DFT (PBEsol) gives NaInRuH6 [P312] (remark: without LO-TO splitting) a highest-frequency Γ mode without LO–TO splitting of 1976 cm⁻¹.

PET-OMAD-S (machine-learned potential) gives TiSiO4 [P2/c, no. 13] (remark: without LO-TO splitting) a highest-frequency Γ mode without LO–TO splitting of 836 cm⁻¹.

HSE06 hybrid DFT predicts that Na2MnSnCl6 [R3] (on the lattice of Na2MnSnBr6) (remark: without LO-TO splitting) has a highest-frequency Γ mode without LO–TO splitting of 242 cm⁻¹.

PET-OMAD-S (machine-learned potential) gives Mg2LaAg [F-43m, no. 216] (remark: without LO-TO splitting) a highest-frequency Γ mode without LO–TO splitting of 206 cm⁻¹.

r2SCAN meta-GGA gives HfTiMoAu [P4mm, no. 99] (remark: without LO-TO splitting) a highest-frequency Γ mode without LO–TO splitting of 280 cm⁻¹.

PET-OMat-S (machine-learned potential) predicts that ZrMnPt [P4/nmm, no. 129] (remark: not the ground state; without LO-TO splitting) has a highest-frequency Γ mode without LO–TO splitting of 217 cm⁻¹.

r2SCAN meta-GGA predicts that ZnLa3O [Pm-3m, no. 221] (on the lattice of MgLa3O) (remark: without LO-TO splitting) has a highest-frequency Γ mode without LO–TO splitting of 319 cm⁻¹.

r2SCAN meta-GGA predicts that Nb4CuSn [I422, no. 97] (remark: without LO-TO splitting) has a highest-frequency Γ mode without LO–TO splitting of 291 cm⁻¹.

MACE-MPA-0 (machine-learned potential) predicts that TiMo5Ge2 [P-4m2] (remark: without LO-TO splitting) has a highest-frequency Γ mode without LO–TO splitting of 296 cm⁻¹.

PET-OMAD-S (machine-learned potential) gives alpha-quartz GeO2 [P3221, no. 154] (remark: without LO-TO splitting) a highest-frequency Γ mode without LO–TO splitting of 898 cm⁻¹. In the lab, GeO2 (P3221) shows a highest zone-centre phonon of 960 cm⁻¹ (Raman).

DFT (PBEsol) predicts that Cd2Zn2STe3 [Pmm2] (remark: without LO-TO splitting) has a highest-frequency Γ mode without LO–TO splitting of 248 cm⁻¹.

DFT (PBEsol) gives YCuOSe [P4/nmm, no. 129] (at 10 GPa) (remark: without LO-TO splitting) a highest-frequency Γ mode without LO–TO splitting of 562 cm⁻¹.